crystal  symmetry  system  functional  mean atomic volume [A^3/atom]  expt.
Ge₂HfSi₂Ti  F222  biaxial ε∥ = +2.4%, (001) plane  r2SCAN  16.5  -
As₂Ga₂InSb  Imm2  biaxial ε∥ = -1%, (001) plane  r2SCAN  26.2  -
Al₂LuO₆Sc  Pmma  at a pressure of 2 GPa  PBE  9.8  -
strontium copper tungstate  Fm-3m  at a pressure of 2 GPa  PBE  12.6  Sr2CuWO6 (I4/m) at ambient pressure: volume 12.32 Å³/atom (diffraction)
rock-salt LaN  Fm-3m  -  PET-OMat-S (machine-learned potential)  18.7  volume 18.30 Å³/atom (diffraction)
zinc-blende GeSi  -  -  r2SCAN  21.4  -
SnO2  P42/nmc  -  PBE  11.9  SnO2 (P42/mnm): volume 11.92 Å³/atom (diffraction)
MgO₂Sn  P4mm  at a pressure of 4 GPa  LDA  14.7  -
Ge₄Si₃Sn  Amm2  biaxial ε∥ = -1.2%, (001) plane  PBEsol  22.6  -
stannite Cu₂GeHgS₄  -  biaxial ε∥ = +0.75%, (001) plane  r2SCAN  20.0  unstrained Cu2GeHgS4 (I-42m): volume 19.84 Å³/atom (diffraction)
Al₄CuRu  I422  uniaxial strain ε = +0.5% along [110]  PBE  15.5  -
CoRu₇  Amm2  uniaxial strain ε = +1% along [001]  PET-OMat-S (machine-learned potential)  13.5  -
hafnium titanate  P2₁  uniaxial strain ε = -0.5% along [100]  PET-MAD-S 1.6+D3(BJ) (machine-learned potential)  10.5  -
tungsten disulfide  P6₃/mmc  uniaxial strain ε = +1% along [11-20]  LDA  17.1  unstrained WS2 (P63/mmc): volume 17.68 Å³/atom (diffraction)
tausonite (strontium titanate)  -  uniaxial strain ε = +1% along [001]  r2SCAN+D3(BJ)  11.9  unstrained SrTiO3 (Pm-3m): volume 11.91 Å³/atom (diffraction)
indium nitride  P-6m2  at a pressure of 3 GPa  GFN1-xTB (tight binding)  14.8  InN (P63mc) at ambient pressure: volume 15.39 Å³/atom (diffraction)